GGA-PBEsol predicts that CdGa₂O₄ (cadmium gallium oxide) (P4̄2m) has a K_0 of 96 GPa. PET-OMat-S (machine-learned potential) gives PtCoCu6 (P4/mmm) (+2.4% biaxial strain in the (001) plane) a strain energy E_s of 4.047 meV per atom and a ⟨σ_∥⟩ (tension positive) of 1.982 GPa. HSE06 hybrid DFT gives orthorhombic CaZrO3 (Pnma) (+2.4% biaxial strain in the (010) plane) a calculated band gap of 5.5 eV. HSE06 hybrid DFT predicts that ZrPt2In (P42/mmc) has a calculated band gap of 0.0 eV. r2SCAN meta-GGA predicts that LaAuCdAs₂ (lanthanum gold cadmium arsenide) (P3m1) has a density of states N(E) averaged over approximately E_F ± 0.2 eV of 0.026 states/eV per atom, a G_H of 15.06 GPa, a polycrystalline Young's modulus (Hill) of 41.05 GPa, an elastic tensor component C11 of 129.4 GPa, an elastic tensor component C12 of 42.01 GPa and an elastic tensor component C13 of 16.42 GPa. optB88-vdW predicts that ordered Hf₀.₅Zr₀.₅CuGa (P6̄m2) (+1% uniaxial strain along [0001]) has a density of states N(E) averaged over approximately E_F ± 0.4 eV of 0.678 states/eV per atom. DFT-LDA predicts that MnAgCuAl intermetallic (F4̄3m) (+1% biaxial strain in the (001) plane) has a density of states N(E) averaged over approximately E_F ± 0.2 eV of 0.348 states/eV per atom, an average Fermi velocity of 7.432 10⁵ m/s, a spin polarization P close to the Fermi level of -5.55 %, a maximum local spin moment of 3.329 Bohr magnetons, a magnetocrystalline anisotropy K per atom (K > 0 for an easy axis) of 0.002 meV per atom and a magnetocrystalline anisotropy energy density (positive for an easy axis) of 0.022 MJ/m³. GGA-PBEsol gives Au₃AgBi₂In₂ intermetallic (Fmmm) a density of states N(E) averaged over approximately E_F ± 0.4 eV of 0.409 states/eV per atom and an energy per atom referenced to the Pmmm atomic arrangement of -14.57 meV per atom. DFT-LDA predicts that MoAg₂ intermetallic (Immm) (remark: doubtful) has a net spin moment of 0.2 μ_B/atom. GGA-PBEsol gives NaAlSiO4 (I-4) (I-4 order with 100% unlike pairs) a cell volume per atom of 13 Å^3/atom. Experimentally, NaAlSiO4 (P32) has a volume of 13.44 Å³/atom (300 K, diffraction). BEEF-vdW gives IrSnSSe₃ (Pm) a cell volume per atom of 23 Å^3/atom. evGW0@r2SCAN gives Hf₃S₅Se (R3) a calculated band gap of 2.0 eV. Measurements on Hf3S5Se (alloy, P-3m1) find a band gap of 1.73 eV (300 K, optical absorption edge). GW (G0W0@HSE06) predicts that InGeS3 (C2/m) (at 1.5 GPa) has a calculated band gap of 2.0 eV. r2SCAN meta-GGA predicts that AgBi2F8 (C2/m) has an a of 14.65 angstrom, a cell length b of 3.647 angstrom, a lattice parameter c of 5.805 angstrom, a crystallographic density D_x of 7.649 g/cm³, an average nearest-neighbour interatomic distance of 2.306 angstrom and a conventional unit cell angle β of 108.5 degrees. QSGW gives LaF3 (P63/mmc) (+1% uniaxial strain along [0001]) a calculated lowest direct band-gap energy E_dir of 12.81 eV and a median of the optical transition energies of 18.42 eV. Experiment gives unstrained LaF3 (P-3c1) a band gap of 9.7 eV. r2SCAN meta-GGA predicts that 87R-SiC (R3m) has a formation energy from the elements of -0.4 eV atom⁻¹. When SiC (phase not stated) is measured, the formation enthalpy is -65.3 kJ/mol (298 K, marked uncertain). GGA-PBEsol predicts that PdPt₂Sb₂ (palladium platinum antimonide) (R3̄m) has a cell volume per atom of 20 Å^3/atom. GGA-PBEsol predicts that ordered ZnSiP₀.₅SbAs₀.₅ (C2) (+4.5% biaxial strain in the (001) plane) has a strain energy E_s of 33.41 meV per atom and a ⟨σ_∥⟩ (tension positive) of 4.809 GPa. HSE06 hybrid DFT predicts that InTaO4 (Pnc2) has a crystallographic density D_x of 8.229 g/cm³ and an average nearest-neighbour interatomic distance of 1.950 angstrom. HSE06 hybrid DFT gives SrLiSb (strontium lithium antimonide) (P6₃/mmc) an average electron effective mass of 0.35 mₑ. HSE06 hybrid DFT predicts that Co₃Ni intermetallic (P4/mmm) (remark: doubtful: it includes the strain energy of another functional's geometry) has a formation energy from the elements of -0.1 eV atom⁻¹. GGA-PBEsol predicts that Cr₂Co₃Sn₂ intermetallic (R3m) has a density of states N(E) averaged over approximately E_F ± 0.2 eV of 1.054 states/eV per atom, a spin polarization P close to the Fermi level of 91.35 % and a maximum local spin moment of 2.469 Bohr magnetons. r2SCAN meta-GGA gives SnCd5S2Se4 (C2/m) a density of states N(E) averaged over approximately E_F ± 0.4 eV of 0.067 states/eV per atom. PET-OMat-S (machine-learned potential) gives Pu₂Pt₂Sn intermetallic (P4/mbm) a formation energy from the elements of -0.9 eV atom⁻¹.